DFT results

Within DFT-LDA, rock-salt SnTe [Fm-3m] (-1.5% [001] uniaxial strain) is found to have a volume per atom of 30.5 A^3/atom. Experiment gives unstrained SnTe (Fm-3m) a volume of 31.55 Å³/atom (diffraction).